Task: estimate the r2SCAN result for Pd7Zn (space group Fm-3m).
Answer: density ρ 11.44 g/cc, decomposition energy (negative if stable) 8 meV/atom, atomization energy per atom 3.95 eV per atom and D(E_F) 1.36 per eV per atom

Task: estimate the the Bethe-Salpeter equation (on r2SCAN's bands) result for pseudowollastonite-type strontium germanate (space group C2/c, no. 15).
Answer: Bethe-Salpeter binding energy E_b of the first singlet exciton 0.844 eV, exciton singlet–triplet splitting 251.3 meV, energy of the first non-dark singlet exciton relative to the lowest singlet 69 meV and energy offset ΔE of the lowest optically bright exciton from the lowest singlet state 230 meV

Task: estimate the HSE06 result for strontium zinc bromide (SrZnBr₄) (space group I4₁/a, no. 88).
Answer: theoretical energy gap 4.63 eV

Task: estimate the r2SCAN result for kesterite-type copper zinc germanium sulfide.
Answer: incompressibility 83 GPa

Task: estimate the r2SCAN result for BaC6 (space group P63/mmc).
Answer: incompressibility 147 GPa

Task: estimate the r2SCAN result for half-Heusler PtScSb.
Answer: incompressibility 124 GPa

Q: What does r2SCAN give for ZrCuSiAs-type ZnLaAsO?
A: The κ_L along a at room temperature (BTE, r2SCAN) is 7.67 W/m·K, the b-axis κ_l at room temperature obtained by solving the BTE with the r²SCAN functional is 7.67 W/m·K, the c-axis κ_lat at room temperature from first-principles Boltzmann transport (r²SCAN) is 3.16 W/m·K, the phonon mean free path at 50% cumulative lattice thermal conductivity at room temperature (BTE, r2SCAN) is 22.1 nm, the direction-averaged phonon thermal conductivity of the isotopically pure crystal at room temperature from the Boltzmann transport equation with r2SCAN is 6.22 W/m·K and the four-phonon scattering rate of heat-carrying phonons normalized to their total rate at room temperature (Boltzmann equation, r2SCAN functional) is 6.8 %.

Q: What does r2SCANh give for Ga2Te3 (space group Cc) (remark: without LO-TO splitting)?
A: The highest Γ-point phonon frequency is 237 1/cm.

Q: What does PBEsol give for Hf₃Ga₂ intermetallic (space group P4/mbm, no. 127)?
A: The density ρ is 12.00 g/cc, the decomposition energy (negative if stable) is 6 meV/atom and the D(E_F) is 1.04 per eV per atom.

Q: What does r2SCAN give for palladium indium selenide (Pd₂InSe₃) (space group P3̄m1, no. 164)?
A: The r2SCAN electron-phonon resistivity at room temperature in the lowest-resistivity direction, including any SOC correction is 55.54 uOhm cm.

Task: estimate the r2SCAN result for lanthanum nickel silicide (LaNi₃Si₂) (space group Imma, no. 74).
Answer: formation energy per atom -0.64 eV per atom

Q: What does r2SCAN give for titanium gallium arsenide (Ti₁₀Ga₃As₃) (space group P6̄2m, no. 189)?
A: The density ρ is 5.92 g/cc, the decomposition energy (negative if stable) is 2 meV/atom, the atomization energy per atom is 4.76 eV per atom and the D(E_F) is 0.55 per eV per atom.

Task: estimate the r2SCAN result for layered perovskite Sr2RuO4 (space group I4/mmm).
Answer: density ρ 5.88 g/cc, decomposition energy (negative if stable) -11 meV/atom, atomization energy per atom 5.39 eV per atom and D(E_F) 0.22 per eV per atom
In experiments on it, the density is 5.911 g/cm³ (K2NiF4 type).

Task: estimate the r2SCAN+U result for titanium vanadium oxide (TiV₂O₆) (space group Cm, no. 8) (remark: without scattering by spins).
Answer: lattice thermal conductivity along the a axis at room temperature from the Boltzmann transport equation with r2SCAN+U 6.59 W/m·K, κ_lat,b (300 K, BTE, r²SCAN+U) 11.07 W/m·K, phonon thermal conductivity in the c direction at room temperature from the BTE with r2SCAN+U force constants 9.36 W/m·K, largest principal value of the r2SCAN+U BTE lattice thermal conductivity tensor at room temperature 11.07 W/m·K and directionally averaged isotopically pure lattice thermal conductivity κ_lat at room temperature from the Boltzmann transport equation with r²SCAN+U 8.90 W/m·K

Q: What does r2SCAN+rVV10 give for lithium indium germanide (Li₃InGe) (space group R3m, no. 160)?
A: The formation energy per atom is -0.31 eV per atom.

Q: What does HSE06 give for Ag3AsS3 (space group C2/c)?
A: The formation energy per atom is -0.18 eV per atom.
In experiments on Ag3AsS3 (R3c), the formation enthalpy is -111.3 kJ/mol (powder, 298 K, high-temperature reaction calorimetry).